crystal & space group & system & functional & remark & result & experiment \\
\hline
C$_{4}$MoVW$_{2}$ & R3m & - & GGA-PBEsol & - & volume 9.9 Å³ per atom & - \\
wurtzite magnesium selenide & - & - & r²SCAN & - & mean lattice thermal conductivity at 300 K 25.39 W/(m K); lattice thermal conductivity across the c axis at 300 K 24.22 W/(m K); lattice thermal conductivity along the c axis at 300 K 27.72 W/(m K); mean lattice thermal conductivity at 300 K with a single isotope of each element 28.10 W/(m K) & - \\
BiCdSbSr$_{2}$ & Cmc2$_{1}$ & - & GGA-PBEsol & - & bulk modulus 32 GPa & - \\
ordered ZnS$_{0.4}$Se$_{0.6}$ & Imm2 & +1.2% uniaxial strain along [010] & r²SCAN & - & lowest optical phonon at the zone centre (negative if imaginary) 57.61 cm⁻¹; mean electronic relative permittivity 6.017; long-wavelength refractive index (mean over directions) 2.453 & - \\
Pt$_{2}$SSe$_{5}$Ta & P3m1 & at 3 GPa & r²SCAN+D3(BJ) & - & lattice constant a 3.597 Å; lattice constant c 16.02 Å; density 9.232 g/cm³; mean distance to the nearest neighbour 2.501 Å; shortest distance from S to its first shell of neighbours 2.399 Å; longest distance from S to its first shell of neighbours 2.399 Å & - \\
Ba2ZrHfO6 & P4/mmm & - & evGW@r²SCAN & - & calculated smallest direct gap 5.441 eV & - \\
InNaTe$_{2}$ & R$\bar{3}$m & - & GGA-PBEsol & - & elastic constant C44 17.56 GPa; Poisson's ratio (Hill average) 0.267; longitudinal speed of sound in a polycrystal 3.176 km/s; transverse speed of sound in a polycrystal 1.791 km/s; elastic Debye temperature 191.6 K & - \\
ordered Mg$_{0.2}$Cd$_{0.6}$Hg$_{0.2}$Te & R3m & - & r²SCAN & without LO-TO splitting & highest zone-center phonon frequency 261 cm⁻¹ & - \\
CdPbSe$_{4}$Sn$_{2}$ & P2/m & -0.75% uniaxial strain along [100] & r²SCAN & without LO-TO splitting & highest zone-center phonon frequency 154 cm⁻¹ & - \\
TaMoCN & P-3m1 & - & rSCAN & - & calculated band gap 0.00 eV & - \\
tantalum(V) oxide & Pmmn & on the lattice of V2O5 & PET-MAD-S 1.6+D3(BJ) (machine-learned potential) & without LO-TO splitting & highest zone-center phonon frequency 1121 cm⁻¹ & - \\
ordered Hf$_{0.5}$Zr$_{0.5}$SnSe$_{2}$Te$_{2}$ & C2/m & - & rVV10 & - & formation energy -0.55 eV per atom & - \\
NiAs-type PtSn & P6$_{3}$/mmc & -0.8% biaxial strain in the (11-20) plane & PET-OMAD-S (machine-learned potential) & without LO-TO splitting & highest zone-center phonon frequency 196 cm⁻¹ & - \\
NiPdSn$_{4}$ & P4/mmm & at 4 GPa & GGA-PBEsol & without LO-TO splitting & highest zone-center phonon frequency 191 cm⁻¹ & - \\
F$_{7}$KLu$_{2}$ & Cmmm & - & GGA-PBEsol & doubtful & hole mass (harmonic mean over directions) 3.777 m_e & - \\
D022 TaPt3 & I4/mmm & - & MACE-MPA-0 (machine-learned potential) & - & elastic constant C44 147.2 GPa; Poisson's ratio (Hill average) 0.331; longitudinal speed of sound in a polycrystal 4.732 km/s; transverse speed of sound in a polycrystal 2.379 km/s; elastic Debye temperature 315.9 K & - \\
Ag$_{2}$BaSnZn & Imm2 & - & LDA & - & density of states within about 0.2 eV of the Fermi level 0.369 states/eV per atom & - \\
Si3P4 & P63/m & - & PET-OMat-S (machine-learned potential) & without LO-TO splitting & highest zone-center phonon frequency 520 cm⁻¹ & Si3P4 (P-43m): highest zone-centre phonon = 494 cm⁻¹ (nanostructure, infrared absorption) \\
AlPtW & P4/nmm & - & EAM (force field) & - & shear modulus (Hill average) 37.46 GPa; Young's modulus (Hill average) 102.8 GPa; elastic constant C11 191.8 GPa; elastic constant C12 84.49 GPa; elastic constant C13 124.5 GPa; elastic constant C33 162.8 GPa & - \\
CdLaMgSc & F$\bar{4}$3m & -1% uniaxial strain along [100] & SevenNet-0 (machine-learned potential) & - & lowest optical phonon at the zone centre (negative if imaginary) 78.39 cm⁻¹ & - \\
8H-zinc(II) sulfide & P6$_{3}$mc & - & r²SCAN & - & lowest optical phonon at the zone centre (negative if imaginary) 34.00 cm⁻¹; mean lattice thermal conductivity at 300 K 26.65 W/(m K); lattice thermal conductivity across the c axis at 300 K 28.12 W/(m K); lattice thermal conductivity along the c axis at 300 K 23.70 W/(m K); mean lattice thermal conductivity at 300 K with a single isotope of each element 29.09 W/(m K) & ZnS (phase not stated): thermal conductivity = 27 W/(m K) (polycrystal, CVD, multispectral grade), thermal conductivity = 27 W/(m K) (grade ZnS(m)); ZnS (wurtzite, P63mc): thermal conductivity = 27 W/(m K) (in the basal plane) \\
AuBiOSe & P4/nmm & - & HSE06+D3(BJ) & - & volume 17.9 Å³ per atom & - \\
Rb2ZnGeTe4 & I-42m & - & LDA & without LO-TO splitting & highest zone-center phonon frequency 228 cm⁻¹ & - \\
Ag$_{2}$CdSnTe$_{4}$ & I$\bar{4}$2m & - & r²SCAN & - & density 5.851 g/cm³; mean distance to the nearest neighbour 2.792 Å; lattice constant a 6.457 Å; lattice constant c 13.03 Å; mean distance from the Sn site to its 4 nearest neighbours 2.795 Å & - \\